First-principles data

NbSiAs (P4/nmm) was studied in MACE-MPA-0 (machine-learned potential), where its V/N equals 16 Å^3/atom. In the lab, NbSiAs (P4/nmm) shows a volume of 16.04 Å³/atom (diffraction). Within SevenNet-0 (machine-learned potential), MgGeP₂ (No. 166) is found to have a V/N of 18 Å^3/atom. Within SCAN, AlBN2 (P-4m2) is found to have a V/N of 8 Å^3/atom. Within DFT-PBEsol, VZrTi₂N₂ (No. 38) is found to have a V/N of 12 Å^3/atom. TiO (No. 187) was studied in DFT-PBEsol, where its V/N equals 9 Å^3/atom. Measurements on TiO (Fm-3m) find a volume of 9.11 Å³/atom (diffraction). Within DFT-PBEsol, Fe (Fm-3m) (remark: doubtful) is found to have a V/N of 10 Å^3/atom. Experiment gives Fe (Im-3m) a volume of 11.78 Å³/atom (diffraction). GaF₃ (No. 167) was studied in PBEsol+D3(BJ), where its V/N equals 11 Å^3/atom. In the lab, it shows a volume of 11.77 Å³/atom (293 K, diffraction). full-Heusler LiPd₂Ge was studied in optB88-vdW, where its V/N equals 14 Å^3/atom. Within PET-MAD-S 1.6 (machine-learned potential), wurtzite ZnO (P63mc) (at 4 GPa) is found to have a V/N of 12 Å^3/atom. In the lab, ZnO (P63mc) at ambient pressure shows a volume of 11.90 Å³/atom (293 K, diffraction). Within PET-OMat-S+D3(BJ) (machine-learned potential), NaCl-type BaS (biaxially strained by +0.75% in the (111) plane) is found to have a V/N of 33 Å^3/atom. As measured, unstrained BaS (Fm-3m) has a volume of 32.58 Å³/atom (diffraction). Within RPBE, Cu (Fm-3m) (+0.75% biaxial strain in the (001) plane) is found to have a V/N of 12 Å^3/atom. When unstrained Cu (Fm-3m) is measured, the volume is 11.79 Å³/atom (293 K, diffraction). rock-salt LaS (No. 225) (0.5 GPa) was studied in DFT (r2SCAN), where its V/N equals 25 Å^3/atom. In experiments on LaS (Fm-3m) at ambient pressure, the volume is 25.08 Å³/atom (diffraction). A15 Mo₃Ge was studied in DFT (LDA), where its V/N equals 14 Å^3/atom. ordered In₀.₅Ga₀.₅N (No. 115) (biaxially strained by -1% in the (110) plane) was studied in SevenNet-l3i5+D3(BJ) (machine-learned potential), where its V/N equals 13 Å^3/atom. WGeSi (I4mm) was studied in MACE-MPA-0 (machine-learned potential), where its V/N equals 14 Å^3/atom. cubic BAs was studied in DFT-PBE, where its V/N equals 14 Å^3/atom. As measured, BAs (F-43m) has a volume of 13.63 Å³/atom (diffraction). Within DFT (r2SCAN), layered LiRhO₂ (No. 166) is found to have a V/N of 9 Å^3/atom. Within DFT-PBE, AlB2-type TiB2 (P6/mmm) (at 5 GPa) is found to have a V/N of 8 Å^3/atom. In experiments on TiB2 (P6/mmm) at ambient pressure, the volume is 8.59 Å³/atom (diffraction). B₂NP (No. 115) (biaxially strained by -0.5% in the (001) plane) was studied in DFT (r2SCAN), where its V/N equals 9 Å^3/atom. Within DFT (LDA), ordered Ga₀.₇₅Al₀.₂₅As (No. 121) is found to have a V/N of 22 Å^3/atom. Ir₂P (No. 225) was studied in DFT-PBE, where its V/N equals 15 Å^3/atom. When it is measured, the volume is 14.19 Å³/atom (diffraction). ordered Al₀.₅Ga₀.₅P (No. 115) was studied in GFN1-xTB (tight binding), where its V/N equals 22 Å^3/atom. Within PET-MAD-S 1.6 (machine-learned potential), α-LiAlO₂ (No. 166) is found to have a V/N of 8 Å^3/atom. In experiments on LiAlO2 (P41212), the volume is 10.43 Å³/atom (345 K, diffraction). ordered Mg₀.₅Zn₀.₅O (No. 156) (biaxially strained by -1% in the (0001) plane) was studied in PET-OMat-S (machine-learned potential), where its V/N equals 12 Å^3/atom. Ru₃Al (No. 225) was studied in DFT-PBEsol, where its V/N equals 14 Å^3/atom. WMoN (No. 160) was studied in DFT (LDA), where its V/N equals 12 Å^3/atom. AlWCN (P3m1) was studied in PET-OMAD-S (machine-learned potential), where its V/N equals 12 Å^3/atom. Within RPBE, Sc₂In (No. 194) is found to have a V/N of 24 Å^3/atom. Within DFT (r2SCAN), AgLi (No. 141) is found to have a V/N of 16 Å^3/atom. Measurements on AgLi (Pm-3m) find a volume of 15.90 Å³/atom (diffraction). Within PW91, rock-salt HfC is found to have a V/N of 13 Å^3/atom. Within PET-MAD-S 1.6 (machine-learned potential), lithium niobite (LiNbO₂) (biaxially strained by +0.75% in the (0001) plane) is found to have a V/N of 10 Å^3/atom. Experimentally, unstrained LiNbO2 (P63/mmc) has a volume of 9.66 Å³/atom (diffraction). Within DFT-PBEsol, blue gold (AuIn₂) is found to have a V/N of 23 Å^3/atom. In experiments on AuIn2 (Fm-3m), the volume is 22.91 Å³/atom (diffraction).